Calculated properties

GGA-PBEsol run on LiGe2N3 (Cmc21, No. 36) finished: volume = 11 Å³/atom
rev-vdW-DF2 run on ScGaN2 (P4/mmm, No. 123) finished: volume = 11 Å³/atom
rev-vdW-DF2 run on BePbF4 (Pnma) finished: volume = 14 Å³/atom [experiment: volume = 12.91 Å³/atom (diffraction)]
r²SCAN run on C11b Ni2Ta, +2.25% isotropic strain within the (100) plane finished: volume = 13 Å³/atom [experiment: unstrained Ni2Ta (I4/mmm): volume = 13.11 Å³/atom (diffraction)]
GGA-PBE run on NiPd (P4/nmm, No. 129) finished: volume = 13 Å³/atom
EAM (force field) run on iron palladium (Pm-3m, No. 221) (remark: not the ground state) finished: volume = 13 Å³/atom
DFT-LDA run on AlY2N3 (P-3m1, No. 164), P = 8 GPa finished: volume = 12 Å³/atom
GGA-PBEsol run on Ge2Si (P3m1, No. 156) finished: volume = 22 Å³/atom
MACE-MPA-0 (machine-learned potential) run on NiSc3Si3 (C2/m, No. 12), -4.5% isotropic strain within the (001) plane finished: volume = 16 Å³/atom
GFN1-xTB (tight binding) run on AlGa3As4 (Pmm2, No. 25) finished: volume = 23 Å³/atom
MACE-MPA-0+D3(BJ) (machine-learned potential) run on W2S3Se (Cm), -0.5% uniaxial strain along [010] finished: volume = 18 Å³/atom
rVV10 run on aluminum nitride (P63/mmc, No. 194) finished: volume = 16 Å³/atom [experiment: AlN (P63mc): volume = 10.43 Å³/atom (diffraction)]
GGA-PBEsol run on rhombohedral Bi (R-3m), +1.5% biaxial strain in the (0001) plane finished: volume = 35 Å³/atom [experiment: unstrained Bi (R-3m): volume = 34.99 Å³/atom (4 K, diffraction)]
SevenNet-0 (machine-learned potential) run on AlGaZr4C2 (P-6m2, No. 187) finished: volume = 17 Å³/atom
PET-OMat-S+D3(BJ) (machine-learned potential) run on zinc blende indium antimonide, P = 2 GPa finished: volume = 34 Å³/atom [experiment: InSb (F-43m) at ambient pressure: volume = 33.98 Å³/atom (diffraction)]
GGA-PBEsol run on HfGeO4 (I41/a), -1.5% biaxial strain in the (001) plane finished: volume = 10 Å³/atom [experiment: unstrained HfGeO4 (I41/a): volume = 10.34 Å³/atom (diffraction)]
PET-MAD-S 1.6 (machine-learned potential) run on Hf2SeSH4 (P4/mmm, No. 123) finished: volume = 19 Å³/atom
DFT-LDA run on Cu2LiScF6 (Fm-3m), at 6 GPa finished: volume = 10 Å³/atom
PET-OMAD-S+D3(BJ) (machine-learned potential) run on alpha-aluminum fluoride (R-3c, No. 167), P = 6 GPa finished: volume = 10 Å³/atom [experiment: AlF3 (R-3c) at ambient pressure: volume = 10.90 Å³/atom (diffraction)]
MACE-MPA-0 (machine-learned potential) run on SnTiPbSrO6 (P4/nmm, No. 129) finished: volume = 13 Å³/atom
RPBE run on HgCd3S2Se2 (P3m1, No. 156) finished: volume = 29 Å³/atom
LAK run on rutile hafnium oxide finished: volume = 13 Å³/atom [experiment: HfO2 (P21/c): volume = 11.53 Å³/atom (diffraction)]
PBE+D3(BJ) run on SbBN2 (R3, No. 146) finished: volume = 15 Å³/atom
SevenNet-l3i5+D3(BJ) (machine-learned potential) run on CuInBr4 (C2/m), at 1 GPa finished: volume = 26 Å³/atom